compound & space group & system & theory & remark & result & experiment \\
\hline
Zr$_2$As$_3$PS$_{12}$ & No. 6 & - & r2SCAN meta-GGA & - & atomic volume 27.0 Å3/atom & - \\
SrZrTe$_6$ & No. 38 & 2D sheet, 1-layer-thick film & PBE+D3(BJ) & - & E$_f$ -0.63 eV/atom & - \\
IrAl$_3$(11$\bar{2}$0) slab & No. 194 & 4.3 Å thick film & DFT (PBE) & - & average distance from each atom to its closest neighbor 2.522 Å; height difference between the highest and lowest nuclei in the film 2.646 Å; shortest interatomic contact 2.484 Å & - \\
GaBP$_2$ & No. 160 & - & DFT-LDA & - & cell parameter a 3.488 Å; c 17.47 Å & - \\
CdAg(11$\bar{2}$0) slab & No. 187 & 9.0 Å thick film & DFT (PBEsol) & - & WF 4.15 eV & - \\
AlBNP & No. 187 & carbon substituting for nitrogen, sublattice concentration 1/12 & r2SCAN+rVV10 & - & total spin moment m$_s$ of the cell 1 μB; largest atomic spin magnetic moment 0.333 μB & - \\
MoSeTe & No. 164 & 2D sheet, 1-layer-thick film & HSE06@PBE & doubtful & E$_{vac}$ − E$_{CBM}$ 3.07 eV & - \\
cubic aluminum arsenide & - & - & r2SCAN meta-GGA & - & atomic volume 22.9 Å3/atom & volume = 22.67 Å³/atom (diffraction) \\
ordered WS$_{1.5}$Se$_{0.5}$ & No. 6 & 2D sheet, 1-layer-thick film & vdW-DF-C09 & doubtful & ionization potential (IP) 5.63 eV & - \\
GeBi$_4$Te$_7$ & No. 164 & neutral interstitial tellurium, 36 atoms/cell & rVV10 & - & computed largest gap near E$_F$ 0.251 eV; computed HOMO-LUMO energy gap ΔE$_{HL}$ 0.251 eV & undoped GeBi4Te7 (P-3m1): band gap = 0.22 eV (0 K, intrinsic conductivity against temperature) \\
Pb6Se2STe3 & Cm & - & DFT (PBEsol) & - & atomic volume 30.3 Å3/atom & - \\
Zn$_5$SSe$_3$Te(010) slab & No. 44 & 8.0 Å thick film & DFT (PBE) & - & ionization potential (IP) 5.16 eV & - \\
MnFe$_2$Co & No. 65 & - & PET-OMat-S (machine-learned potential) & - & atomic volume 11.3 Å3/atom & - \\
CuInSSe & R3m & (11-20) surface, 4.0 Å film & RPBE & - & ionization potential (IP) 5.11 eV & - \\
TaW & Cmmm & (010) surface, 13.9 Å film & RPBE & - & WF 4.64 eV & - \\
wurtzite zinc(II) oxide(10$\bar{1}$0) slab & No. 186 & 14.2 Å thick film & DFT (PBE) & - & computed lowest direct bandgap 0.848 eV & bulk ZnO (P63mc): band gap = 3.2 eV (bulk) \\